Computed values

Q: What does HSE06 hybrid DFT give for GeBi2S2Te2 (space group R3m) (remark: doubtful: the step to a band edge, which was taken from another method's bands, may not hold here)?
A: The calculated band gap is 0.00 eV.

Q: What does HSE06@PBE give for bulk Janus 3R-MoSSe?
A: The calculated band gap is 1.11 eV.
When MoSSe (P3m1) is measured, the band gap is 1.96 eV (film, 1 layer, 13 K, scanning tunnelling spectroscopy).

Q: What does GW (G0W0@PBE) give for niningerite (MgS)?
A: The calculated band gap is 4.16 eV.

Q: What does PBE+U give for orthorhombic Ba2SrHfTi2O9 (space group Cmmm, #65)?
A: The calculated band gap is 2.55 eV.

Q: What does HSE06@PBE give for the (001) surface of scheelite ZrGeO4 (d_slab = 5.3 Å)?
A: The calculated band gap is 5.29 eV.

Task: estimate the GGA-PBE result for the (001) surface of ullmannite-type NiSbSe (d_slab = 12.1 Å).
Answer: calculated band gap 0.00 eV

Q: What does GLLB-SC give for TlI (space group Cmcm)?
A: The calculated band gap is 3.48 eV.
In the lab, TlI (Cmcm) shows a band gap of 2.87 eV (single crystal, 2 K, polarised reflectance).

Q: What does GGA-PBE give for a thin film exposing the (110) face of TiNiGe2 (around 10 Å in thickness, indices relative to the ordered structure's axes, outermost Ni exchanged for Pt)?
A: The calculated band gap is 0.00 eV.

Q: What does HSEsol give for an ultrathin sheet of MoO3-II (thickness 1 layer)?
A: The calculated band gap is 2.87 eV.
As measured, bulk MoO3 (orthorhombic alpha-MoO3, Pnma) has a band gap of 3.2 eV.

Task: estimate the AM05 result for a (001) film of Fe2Ni3 (about 13 Å thick ({110} on the underlying cubic axes), with Pd for the outermost Ni).
Answer: calculated band gap 0.00 eV

Q: What does GGA-PBEsol give for the (100) surface of orthorhombic GaAlN2 (space group Pmn2_1, #31) (d_slab = 9.4 Å)?
A: The calculated band gap is 2.42 eV.

Q: What does GGA-PBE give for a thin film exposing the (001) face of CuNi3Sn2 (~13 Å thick ({001} of the parent tetragonal lattice), outermost Sn replaced by In)?
A: The calculated band gap is 0.00 eV.